DFT results

- Zn2HgBeS4 (space group R3m), -1.5% strain applied along the [1-100] axis: PET-OMAD-S+D3(BJ) (machine-learned potential) strain energy Es 0.995 meV atom⁻¹, uniaxial normal stress (compression negative) -1.126 GPa
- antifluorite dilithium telluride (space group Fm-3m), -1.5% (001) biaxial strain: rev-vdW-DF2 volume 22 Å^3/atom [measured: unstrained Li2Te (Fm-3m): volume 22.93 Å³/atom (diffraction)]
- V4InGa (space group C2/m): PET-OMat-S (machine-learned potential) GH 75.24 GPa, E_Hill 190.9 GPa, isotropic Poisson ratio (VRH) 0.269, polycrystalline longitudinal elastic wave velocity vl 5.792 km s⁻¹, shear sound speed (polycrystalline) 3.258 km s⁻¹, Debye temperature from elastic constants 436.1 K
- Ir3YB2 (space group P6/mmm): r²SCAN ΔHf -0.8 eV atom⁻¹
- RhCuW2 (space group Pmm2): HSE12 density of states within about 0.2 eV of the Fermi energy 0.423 states/eV per atom, ⟨vF⟩ 6.133 10⁵ m/s
- BiCd2SbO6 (space group R-3): SCAN+rVV10 directionally averaged hole effective mass (harmonic mean) 1.329 mₑ
- Ti3Se (space group R-3c): LDA density of states within about 0.2 eV of the Fermi energy 1.310 states/eV per atom
- ordered BaHf0.5Zr0.5O3 (space group Fm-3m), external pressure of 20 GPa: PBEsol volume 13 Å^3/atom
- 1T-stannic selenide (space group P-3m1), under +1.12% shear between [11-20] and [0001]: optB88-vdW lowest zone-center optical phonon frequency (negative if imaginary) 116.5 cm-1
- Cu3AsS4 (space group P-43m), +0.8% (001) biaxial strain: PBEsol volume 18 Å^3/atom [measured: unstrained Cu3AsS4 (Pmn21): volume 18.37 Å³/atom (diffraction)]
- Ga3AlN3P (space group P3m1): SCAN+rVV10 density of states within about 0.2 eV of the Fermi energy 0.050 states/eV per atom
- Ga4InMgO8 (space group F-43m): r²SCAN density of states within about 0.4 eV of the Fermi energy 0.093 states/eV per atom
- TiAuGa (space group F-43m), on the lattice of HfAuGa: r²SCAN-L calculated band gap Eg 0.6 eV
- MoHf2 (space group P4/mmm): HSE06 density of states within about 0.2 eV of the Fermi energy 1.149 states/eV per atom
- Ir3Cu (space group Cmmm), -1.2% strain applied along the [100] axis: r²SCAN lowest zone-center optical phonon frequency (negative if imaginary) 70.30 cm-1
- ordered Mg0.25Hg0.75Se0.25Te0.75 (space group Amm2): PBEsol D_calc 6.901 g/cm3, average nearest-neighbour interatomic distance 2.723 Å, lattice constant a 4.541 Å, unit-cell edge length b 9.039 Å, lattice constant c 12.75 Å, avg. NN distance at the Hg site (4 neighbors) 2.775 Å
- ordered Ba0.5Sr0.5O2 (space group Amm2): r²SCAN average electronic part of the relative permittivity 2.800, mean long-wavelength refractive index 1.673
- YLi2RbCl6 (space group R-3): HSE06+BSE EB of the lowest-lying direct exciton 2.028 eV, spectral position of the lowest-energy bright exciton 5.061 eV, index of refraction n at a wavelength of 589 nm accounting for electron-hole attraction 1.728
- Cs2IF (space group P4/mmm): PBEsol volume 46 Å^3/atom
- AuAgPd2Sc2 (space group Amm2): r²SCAN ΔHf -0.8 eV atom⁻¹
- ordered Rb0.2Cs0.8F (space group C2/m): r²SCAN average nearest-neighbor distance around Cs (CN = 6) 2.994 Å
- half-Heusler TiIrSb (space group F-43m), at 2 GPa: PBEsol calculated band gap Eg 0.8 eV [measured: TiIrSb (F-43m) at ambient pressure: optical gap 2.4 eV (diffuse reflectance)]
- Ba2GaNbO6 (space group Fm-3m), -3% biaxial strain in the (111) plane: CHGNet 0.3.0 (machine-learned potential) strain energy Es 21.95 meV atom⁻¹, mean biaxial stress (tension positive) -9.067 GPa
- ordered Mg0.25Cd0.25Hg0.5Se (space group P3m1): PBEsol volume 28 Å^3/atom